DFT results

Crystal & Space group & System & experiment & Theory & Remark & Result \\
\hline
TiMo3 & P2/m, monoclinic & using the WMo3 cell parameters & - & GGA-PBEsol & - & electron-phonon coupling constant λ 0.455; electrons' mean free path at 300 K 7.858 nm \\
HfIr3 & Pm-3m, cubic & - & - & GGA-PBEsol & doubtful: the k-mesh, or the interpolation on it, may be too coarse & electron-phonon coupling constant λ 0.381 \\
AlB2-type ZrB2 & - & under biaxial strain of +1% in the (10-10) plane & - & r²SCAN & - & electron-phonon coupling constant λ 0.131; electrons' mean free path at 300 K 44.34 nm \\
rock-salt HfB & Fm-3m & - & - & GGA-PBEsol & - & electron-phonon coupling constant λ 0.426; electrons' mean free path at 300 K 8.539 nm \\
rocksalt TaC & - & - & electron–phonon coupling constant 0.65 (rock salt, powder, by McMillan's formula, specific heat and Tc with McMillan formula) & GGA-PBEsol & - & electron-phonon coupling constant λ 0.764; electrons' mean free path at 300 K 4.734 nm \\
Ti & Fm-3m & - & Ti (hcp, P63/mmc): electron–phonon coupling constant 0.38 & GGA-PBEsol & - & electron-phonon coupling constant λ 1.192; electrons' mean free path at 300 K 1.627 nm \\
face-centered tetragonal In & - & under uniaxial strain of +2.4% in the [100] direction & unstrained In (I4/mmm): electron–phonon coupling constant 0.805 (inversion of superconducting tunnelling spectra) & GGA-PBEsol & doubtful & electron-phonon coupling constant λ 0.968; electrons' mean free path at 300 K 8.994 nm \\
L21 TiRu2Al & - & using the WRu2Al cell parameters & - & GGA-PBEsol & - & electron-phonon coupling constant λ 0.509; electrons' mean free path at 300 K 3.920 nm \\
rocksalt ZrN & - & - & electron–phonon coupling constant 0.627 (by McMillan's formula from the critical temperature) & GGA-PBEsol & - & electron-phonon coupling constant λ 0.691; electrons' mean free path at 300 K 6.098 nm \\
HfRh3 & Pm-3m, cubic & - & - & GGA-PBEsol & - & electron-phonon coupling constant λ 0.379; electrons' mean free path at 300 K 7.698 nm \\
ordered Zr0.25Ti0.75N & Pm-3m, cubic & - & - & r²SCAN & - & electron-phonon coupling constant λ 0.920; electrons' mean free path at 300 K 2.867 nm \\
rock-salt ScAs & Fm-3m & - & - & r²SCAN & - & electron-phonon coupling constant λ 0.099; electrons' mean free path at 300 K 31.24 nm \\
B2 MgY & Pm-3m & - & - & r²SCAN & - & electron-phonon coupling constant λ 0.387; electrons' mean free path at 300 K 4.063 nm \\
rocksalt YS & - & - & - & r²SCAN & - & electron-phonon coupling constant λ 0.742; electrons' mean free path at 300 K 4.026 nm \\
cubic Laves phase LaRh2 & - & using the LaPt2 cell parameters & - & GGA-PBEsol & - & electron-phonon coupling constant λ 0.329; electrons' mean free path at 300 K 5.666 nm \\
Pt3Zn & Pm-3m, cubic & using the Pt3Sn cell parameters & - & GGA-PBEsol & - & electron-phonon coupling constant λ 0.737; electrons' mean free path at 300 K 3.443 nm \\
B2 YAu & Pm-3m & - & - & GGA-PBEsol & doubtful & electron-phonon coupling constant λ 0.650; electrons' mean free path at 300 K 4.447 nm \\
CsCl-type RuAl & - & - & - & GGA-PBEsol & - & electron-phonon coupling constant λ 0.353; electrons' mean free path at 300 K 9.043 nm \\
CsCl-type InPd & - & - & - & GGA-PBEsol & - & electron-phonon coupling constant λ 0.552; electrons' mean free path at 300 K 7.828 nm \\
MgCu2-type SrPt2 & - & - & - & GGA-PBEsol & - & electron-phonon coupling constant λ 0.528; electrons' mean free path at 300 K 5.490 nm \\
Pt & Fm-3m, cubic & under uniaxial strain of -1.6% in the [110] direction & unstrained Pt (Fm-3m): electron–phonon coupling constant 0.6 (empirical, from tunnelling, Tc and specific heat) & r²SCAN & - & electron-phonon coupling constant λ 0.688; electrons' mean free path at 300 K 5.216 nm \\
Ta3HfC4 & Pm-3m, cubic & using the Ta3TiC4 cell parameters & - & GGA-PBEsol & - & electron-phonon coupling constant λ 0.592; electrons' mean free path at 300 K 6.738 nm \\
hcp Hf & P63/mmc & +3% shear strain between [0001] and [11-20] & unstrained Hf (P63/mmc): electron–phonon coupling constant 0.34 (by McMillan's formula) & GGA-PBEsol & - & electron-phonon coupling constant λ 0.436; electrons' mean free path at 300 K 4.700 nm \\
B2 PdCu & Pm-3m, cubic & external pressure of 20 GPa & - & r²SCAN & - & electron-phonon coupling constant λ 0.096; electrons' mean free path at 300 K 37.69 nm \\
Zr & Fm-3m, cubic & - & Zr (hcp, P63/mmc): electron–phonon coupling constant 0.41 (by McMillan's formula, Coulomb pseudopotential taken as 0.13) & r²SCAN & - & electron-phonon coupling constant λ 1.315; electrons' mean free path at 300 K 1.927 nm \\
LaIn3 & Pm-3m, cubic & under uniaxial strain of +3% in the [110] direction & unstrained LaIn3 (Pm-3m): electron–phonon coupling constant 0.44 (by McMillan's formula, from Tc and heat capacity) & GGA-PBEsol & - & electron-phonon coupling constant λ 0.455; electrons' mean free path at 300 K 8.228 nm \\
gamma-VH2 & Fm-3m & - & - & r²SCAN & - & electron-phonon coupling constant λ 0.357; electrons' mean free path at 300 K 5.031 nm \\
L12 ScGa3 & Pm-3m & on the lattice of ScAl3 & unstrained ScGa3 (Pm-3m): electron–phonon coupling constant 0.45 (by McMillan's formula, inverted McMillan formula from Tc and the Debye temperature) & GGA-PBEsol & - & electron-phonon coupling constant λ 0.590; electrons' mean free path at 300 K 7.872 nm \\
body-centered cubic Mo & - & - & electron–phonon coupling constant 0.41 (bcc) & r²SCAN & - & electron-phonon coupling constant λ 0.422; electrons' mean free path at 300 K 13.18 nm \\
rocksalt HfC & - & - & - & GGA-PBEsol & - & electron-phonon coupling constant λ 0.177; electrons' mean free path at 300 K 24.21 nm \\
LuS & Fm-3m & on the lattice of ScS & - & r²SCAN & - & electron-phonon coupling constant λ 0.634; electrons' mean free path at 300 K 5.657 nm \\
LuAl2 & Fd-3m, cubic & using the LaAl2 cell parameters & - & GGA-PBEsol & - & electron-phonon coupling constant λ 0.494; electrons' mean free path at 300 K 5.093 nm \\